Calculated properties

Formula; Space group; System; Functional; Remark; Result; experiment
CsCl-type nickel monoaluminide; -; -; GGA-PBEsol; doubtful; bulk modulus 174 GPa; bulk modulus 158 GPa
titanium orthosilicate (TiSiO4); Cmmm; -; rigid-ion Morse (force field); without LO-TO splitting; top optical phonon 953 cm⁻¹; -
WVNa6O8; P2; -; PET-OMat-S (machine-learned potential); -; lowest optical phonon at the zone centre (negative if imaginary) -270.0 cm⁻¹; -
ordered In0.5Al0.5N; P3m1; -; PBE+D3(BJ); -; volume 13.1 Å³ per atom; -
YBi2O4Cl; P4/mmm; -; GGA-PBEsol; -; volume 16.3 Å³ per atom; volume 16.46 Å³/atom (diffraction)
rutile zinc fluoride; -; +3% uniaxial strain along [001], other dimensions held; GW (G0W0@PBE); -; computed band gap 6.65 eV; unstrained ZnF2 (P42/mnm): band gap 7.0 eV
Ga5SbSe4Te5; Cm; -; LDA; -; energy of formation -0.26 eV per atom; -
Mo2Pt2Se5Te3; P3m1; -; optB88-vdW; -; computed band gap 0.00 eV; -
magnesium phosphide (Mg3P2); Pn-3m; -; PBE+D3(BJ); -; birefringence (extraordinary less ordinary index) 0.000; -
hexagonal rhodium monoboride; -; -; GGA-PBEsol; -; "lattice constant a 3.359 Å; lattice constant c 4.080 Å; density 9.474 g/cm³; mean distance to the nearest neighbour 2.115 Å"; a = 3.309, c = 4.224 Å (hexagonal)
MgGa2S2Se2; C2; -; PET-OMat-S (machine-learned potential); -; volume 24.6 Å³ per atom; -
AlZnLiF6; P312; -; PW91; -; energy of formation -3.14 eV per atom; -